formula & symmetry & case & functional & remark & result & experiment \\
\hline
cubic ZrO2 & - & - & PBE & - & static dielectric constant 48 & static permittivity 27.2 (cubic) \\
rhombohedral AsI3 & R-3 & uniaxial [1-100] strain of +1.6%, laterally clamped & HSE06@PBE & - & calculated smallest direct gap 2.887 eV & - \\
tetragonal CoNiSi4 & P4/mmm & uniaxial [100] strain of -2.25% & PBE+D2 & - & density of states within about 0.2 eV of the Fermi level 0.199 states/eV per atom & - \\
Si2GeSn & P3m1 & - & rVV10 & - & volume 25 Å³/atom & - \\
monoclinic SnWO5 & Cc & - & MS2 & doubtful & hole mass (harmonic mean over directions) 7.658 m_e & - \\
HfTiVTe6 & P3m1 & - & optB88-vdW & - & density of states within about 0.2 eV of the Fermi level 0.513 states/eV per atom; spin polarisation near the Fermi level 39.53 %; largest spin moment on one atom 1.521 μB & - \\
trigonal In4TeSe2S & P3m1 & - & PBE+D3(BJ) & - & elastic constant C33 33.63 GPa; elastic constant C44 10.64 GPa & - \\
rock-salt ZnO & Fm-3m & -1% biaxial strain in the (001) plane & r2SCAN+D3(BJ)-ATM & - & volume 10 Å³/atom & unstrained ZnO (P63mc): volume 11.90 Å³/atom (293 K, diffraction) \\
rhombohedral CsLuS2 & R-3m & - & revPBE+D3(BJ) & - & calculated band gap 2.1 eV & - \\
trigonal Ba4HgSnS6 & P-3m1 & - & PBEsol & - & volume 28 Å³/atom & - \\
monoclinic HgZnGaSb2 & P2/m & at a pressure of 4 GPa & PBE & - & density of states within about 0.2 eV of the Fermi level 0.389 states/eV per atom & - \\
tetragonal PbSi2 & I-4m2 & - & r²SCAN & without LO-TO splitting & highest zone-center phonon 420 cm-1 & - \\
TiAlP2 & P-4m2 & - & SevenNet-l3i5 (machine-learned potential) & - & formation energy -0.6 eV/atom & - \\
AuHg3O2 & Pmma & - & PBE+D3 & - & density of states within about 0.4 eV of the Fermi level 0.342 states/eV per atom & - \\
ScTaO4 & Pc & - & GW (G₀W₀@PBEsol) & - & calculated smallest direct gap 4.634 eV & - \\
wurtzite AlP & - & - & PET-OMat-S (machine-learned potential) & without LO-TO splitting & highest zone-center phonon 428 cm-1 & - \\